DFT results

Al2 F8 Hf1 (space group No. 12), biaxial ε∥ = -1%, (010) plane by r2SCAN → volume 13.0 Å³/atom
ordered Zn₀.₅Hg₀.₅Se (space group No. 115) by TM → volume 25.6 Å³/atom
Au4 Mg3 (space group No. 71) by optB88-vdW → average DOS within approximately ±0.2 eV of the Fermi level 0.272 states/eV per atom
NiIr2Se4 (space group C2/m), -1.6% uniaxial strain along [001] by r2SCAN → distance from Ir to its farthest first-shell neighbor 2.797 Å
N1 Sc4 (space group No. 64) by r2SCAN → theoretical density 3.240 g/cm³, average distance from each atom to its closest neighbor 2.232 Å, lattice constant a 6.435 Å, lattice parameter b 11.54 Å, lattice constant c 5.352 Å, average N-site bond length (6 nearest neighbors) 2.240 Å
carbon dioxide (space group No. 136) by vdW-DF3-opt1 → volume 13.4 Å³/atom; vs measured: CO2 (Pa-3): volume = 14.82 Å³/atom (150 K, diffraction)
Cr4 Mo2 V1 (space group No. 166) by PBEsol → E_form 0.00 eV/atom
Ba1 O4 Sn1 Sr1 (space group No. 36) by GAM → E_form -2.09 eV/atom
Cd1 Pb5 Se8 Sn2 (space group No. 8) by HSE06 → calculated Eg 0.80 eV
Al1 As2 In3 Sb2 (space group No. 156) by HSE06 → calculated Eg^dir 0.180 eV
barium lithium orthosilicate (space group No. 121), biaxial ε∥ = +1%, (100) plane by GW (G₀W₀@HSE06) → threshold energy for strong absorption (10 per micrometer) 8.580 eV, reflectance at 589 nm 6.100 %, index of refraction at 589 nm 1.656, optical extinction coefficient at a wavelength of 589 nm 0.000, index of refraction at 193 nm 1.814, optical extinction coefficient at a wavelength of 193 nm 0.000
C6 Ti5 V1 (space group No. 12) by LDA (remark: doubtful: it includes the strain energy of another functional's geometry) → E_form -0.92 eV/atom
Nb1 Rb3 Te4 (space group No. 217) by DSH → calculated Eg^dir 2.497 eV
As1 Ru1 S1 (space group No. 4) by PBEsol → hole effective mass mh* harmonically averaged over directions 0.959 mₑ
Ge1 Sb3 (space group No. 166) by r2SCAN → E_form 0.11 eV/atom
In2Al4P5Sb (space group P3m1) by TASK → calculated Eg^dir 1.751 eV
ordered ZnGa₀.₅Al₀.₅ (space group No. 12) by PBEsol → bulk elastic modulus 79 GPa
Re1 Ta4 Te10 (space group No. 8) by HISS → average DOS within approximately ±0.4 eV of the Fermi level 0.312 states/eV per atom
CsRbBr2I4 (space group R-3m) by PET-MAD-S 1.6 (machine-learned potential) (remark: without LO-TO splitting) → ω_max(Γ) 150 cm-1
Ag2 Cu3 Pt4 (space group No. 44) by mBEEF (remark: doubtful: it includes the strain energy of another functional's geometry) → E_form 0.00 eV/atom
Ge2 Hf1 Ta2 (space group No. 127), ε_[110] = +1%, uniaxial by PET-OMat-S (machine-learned potential) → E_strained − E_unstrained 1.105 meV/atom, uniaxial stress (tension positive) 2.085 GPa
Co2 Cu3 Zr3 (space group No. 189) by MACE-MPA-0 (machine-learned potential) → volume 16.0 Å³/atom
Fe2 Hf3 Ni1 (space group No. 139), I4/mmm ordering, 67% unlike pairs by HSE06 → calculated Eg 0.00 eV
Ba1 H4 O4 P2 (space group No. 68), uniaxial [001] strain of +1%, laterally clamped by MS-B86bl → hole effective mass mh* harmonically averaged over directions 1.560 mₑ
Cl2 Hg1 O2 Pb2 (space group No. 12), biaxial ε∥ = +1.2%, (010) plane by r²SCAN+rVV10 → volume 21.9 Å³/atom
ordered CdSe₀.₂Te₀.₈ (space group No. 119) by PBEsol → C33 53.72 GPa, C44 19.93 GPa, polycrystalline Poisson's ratio ν (Hill average) 0.351, polycrystalline P-wave velocity 3.272 km s⁻¹, aggregate shear-wave velocity VS 1.567 km s⁻¹, Debye temperature (elastic) 163.7 K
silver orthothiophosphate (space group No. 31), +6.75% shear deformation between [001] and [010] by HSE06 → calculated Eg^dir 2.288 eV, E_strained − E_unstrained 3.915 meV/atom, shear stress 0.849 GPa; vs measured: unstrained Ag3PS4 (Pmn21): band gap = 2.43 eV (powder, diffuse reflectance)
Sc4AgMg2In (space group R-3m) by SOGGA → E_form -0.23 eV/atom
TiSn3S8 (space group P3m1) by vdW-DF-cx → calculated Eg 0.58 eV
Al1 O6 Sc1 Y2 (space group No. 12) by WC → volume 11.2 Å³/atom
Fe1 Ga1 I6 (space group No. 8), 0.5 GPa by r²SCAN+D3(BJ) → calculated Eg 0.98 eV
C₆H₅N₃OTe (space group No. 4), 6 GPa by N12 (remark: doubtful) → hole effective mass mh* harmonically averaged over directions 2.089 mₑ